Formula; Symmetry; Case; Method; Remark; Result; experiment
titanium tungsten silicide (TiW4Si10); I4/mmm, tetragonal; Si-site Al (Al_Si) (site 5 of 5), 10% Al-doped; r²SCAN+SOC; -; N(E) within ~0.4 eV of EF 0.260 states/eV per atom; -
NpAl2; Fd-3m; -; DFT (LDA); -; "N(E) within ~0.4 eV of EF 1.996 states/eV per atom; spin polarization around the Fermi energy 62.41 %; highest spin magnetic moment among all atomic sites 3.669 μB"; ordered moment 1.51 μB (polycrystal, for Np, Mössbauer hyperfine field)
Ca2Ni3P4; P-4m2; neutral Ni vacancy (site 3 of 3), 36-atom cell; hybrid DFT (HSE06); -; N(E) within ~0.4 eV of EF 0.342 states/eV per atom; -
lanthanum iridium rhodium oxide (La6IrRhO14); C2/m, monoclinic; -; BLYP; -; "N(E) within ~0.4 eV of EF 0.438 states/eV per atom; spin polarization around the Fermi energy -22.15 %; highest spin magnetic moment among all atomic sites 1.069 μB"; -
RuFeCoGa intermetallic; F-43m, cubic; Co-site Al (Al_Co), 1 in every 8 substituted; DFT-PBEsol; -; "N(E) within ~0.4 eV of EF 0.599 states/eV per atom; spin polarization around the Fermi energy 5.99 %; net magnetic moment of the simulation cell (spin only) 34.22 μB; highest spin magnetic moment among all atomic sites 2.879 μB"; -
Fe4CoPd2Ni intermetallic; P4/mmm, tetragonal; neutral interstitial N (N_i), supercell of 32 atoms; DFT-PBEsol; -; "N(E) within ~0.4 eV of EF 0.914 states/eV per atom; spin polarization around the Fermi energy -34.69 %; net magnetic moment of the simulation cell (spin only) 51.58 μB; highest spin magnetic moment among all atomic sites 2.747 μB"; -
iridium silicide (Ir3Si); I4/mcm, tetragonal; Si-site Bi (Bi_Si), 1 in every 8 substituted; hybrid DFT (HSE06); -; N(E) within ~0.4 eV of EF 0.373 states/eV per atom; -
CoPt3Ni2Al5Cd; C2/m; close pair; HISS; not the ground state; "N(E) within ~0.4 eV of EF 0.219 states/eV per atom; spin polarization around the Fermi energy -1.97 %; net magnetic moment of the simulation cell (spin only) 4.57 μB; highest spin magnetic moment among all atomic sites 1.809 μB"; -
palladium nickel platinum germanide (PdNi5PtGe4); P3m1, trigonal; Ge-site Al (Al_Ge) (8-fold site), 1 in every 12 substituted; DFT (r2SCAN); -; N(E) within ~0.4 eV of EF 0.528 states/eV per atom; -
Ti2Ag intermetallic; I4/mmm, tetragonal; Ti-site Sn (Sn_Ti), 1 in every 18 substituted; DFT-PBEsol; -; N(E) within ~0.4 eV of EF 0.808 states/eV per atom; -
tau-manganese aluminum; -; Al-site Fe (Fe_Al), 1 in every 16 substituted; DFT-PBEsol; -; "N(E) within ~0.4 eV of EF 0.629 states/eV per atom; spin polarization around the Fermi energy -33.20 %; highest spin magnetic moment among all atomic sites 2.337 μB"; -
magnesium manganese indium selenide (MgMnIn4Se8); R3m, rhombohedral; Se-site S (S_Se) (next to 3 In and 1 Mg), 1 in every 16 substituted; DFT (LDA); not the ground state; "N(E) within ~0.4 eV of EF 0.142 states/eV per atom; spin polarization around the Fermi energy 69.24 %; net magnetic moment of the simulation cell (spin only) 9.777 μB; highest spin magnetic moment among all atomic sites 4.584 μB"; -
SrAg7Zn5; C2; neutral Ag interstitial, 26-atom cell; DFT (r2SCAN); -; N(E) within ~0.4 eV of EF 0.299 states/eV per atom; -
Nb5Cr; Cmmm; Zr substituting for Nb (site 2 of 3), 5% Zr; hybrid DFT (HSE06); doubtful: this method may have relaxed the cell to another structure than the given one; N(E) within ~0.4 eV of EF 0.853 states/eV per atom; -
Sc2RhZn intermetallic; Fm-3m, cubic; neutral vacant Rh site (Vac_Rh), supercell of 32 atoms; r²SCAN+SOC; -; N(E) within ~0.4 eV of EF 0.598 states/eV per atom; -
V3Mo3Si2; R32; -; DFT (LDA); -; N(E) within ~0.4 eV of EF 0.528 states/eV per atom; -